Computed values

tetragonal perovskite SnTiO3, point defect Cu_Sn, substituted fraction x = 1/8 by DFT-r2SCAN -> length of lattice vector a 3.807 Å, unit-cell parameter c 4.563 Å, ⟨d⟩ from the doped site to its 4 NNs 1.939 Å, relative change in mean atomic volume -0.232 %
Y6Te3Se2 [C2/m] by DFT-r2SCAN -> length of lattice vector a 7.187 Å, lattice parameter b 4.150 Å, unit-cell parameter c 20.95 Å
LaPtNi2Pd2 [Cmmm] by DFT-r2SCAN -> length of lattice vector a 5.344 Å, lattice parameter b 9.239 Å, unit-cell parameter c 4.068 Å, density 10.98 g/cm3, average nearest-neighbor distance 2.626 Å, mean separation ⟨d⟩ between palladium and its 8 closest neighbors 2.619 Å
PbPo (lead polonide) [Fm-3m] by DFT-HSE06 -> length of lattice vector a 6.644 Å, density 9.425 g/cm3, average nearest-neighbor distance 3.322 Å, smallest interatomic separation 3.322 Å [expt.: a = 6.59 Å (diffraction), density = 9.6 g/cm³ (halite)]
γ-magnesium orthosilicate, point defect In_Mg, substituted fraction x = 1/16 by DFT-r2SCAN -> length of lattice vector a 8.130 Å, ⟨d⟩ from the doped site to its 6 NNs 2.257 Å, relative change in mean atomic volume 2.560 %
HfWSi [Pnma] by DFT-r2SCAN -> length of lattice vector a 6.898 Å, lattice parameter b 3.504 Å, unit-cell parameter c 8.151 Å
ScZr2Fe [P4mm], point defect Hf_Zr (13-fold site), substituted fraction x = 1/16 by DFT-r2SCAN -> length of lattice vector a 3.177 Å, unit-cell parameter c 7.745 Å, ⟨d⟩ from the doped site to its 13 NNs 3.003 Å, relative change in mean atomic volume -0.189 %
ZrTi3C2S2 [P3m1] by DFT-r2SCAN -> length of lattice vector a 3.264 Å, unit-cell parameter c 11.47 Å
KBa2BiO [P2/m], point defect Cl_O, substituted fraction x = 1/6 by DFT-r2SCAN -> length of lattice vector a 5.383 Å, lattice parameter b 5.532 Å, unit-cell parameter c 5.519 Å, ⟨d⟩ from the doped site to its 6 NNs 3.004 Å, relative change in mean atomic volume 4.370 %
Ni7Au2 [P-31m] by DFT-r2SCAN -> length of lattice vector a 4.531 Å, unit-cell parameter c 6.228 Å
ordered Sn0.125Ge0.875 [C2/m] by DFT-r2SCAN -> length of lattice vector a 14.19 Å, lattice parameter b 8.199 Å, unit-cell parameter c 7.087 Å
VNi5 [Cmmm] by DFT-r2SCAN -> length of lattice vector a 3.499 Å, lattice parameter b 10.40 Å, unit-cell parameter c 3.530 Å, density 8.905 g/cm3, average nearest-neighbor distance 2.446 Å, smallest interatomic separation 2.437 Å
Cu2GeTe3 (copper germanium telluride) [P1] by DFT-r2SCAN -> length of lattice vector a 7.331 Å, lattice parameter b 8.478 Å, unit-cell parameter c 11.20 Å
full-Heusler FeCo2Ga, point defect Hf_Ga, 25% Hf doping by DFT-PBEsol -> length of lattice vector a 5.736 Å, ⟨d⟩ from the doped site to its 8 NNs 2.534 Å, relative change in mean atomic volume 4.082 %
HfRh3Ge2 [P63/mmc], point defect Ta_Hf, substituted fraction x = 1/6 by DFT-r2SCAN -> length of lattice vector a 4.238 Å, unit-cell parameter c 11.61 Å, ⟨d⟩ from the doped site to its 14 NNs 2.919 Å, relative change in mean atomic volume -0.542 %
In8N5As3 [P3m1], point defect Pb_In (site 2 of 8), substituted fraction x = 1/24 by DFT-r2SCAN -> length of lattice vector a 3.819 Å, unit-cell parameter c 25.34 Å, ⟨d⟩ from the doped site to its 3 NNs 2.486 Å, relative change in mean atomic volume 1.461 %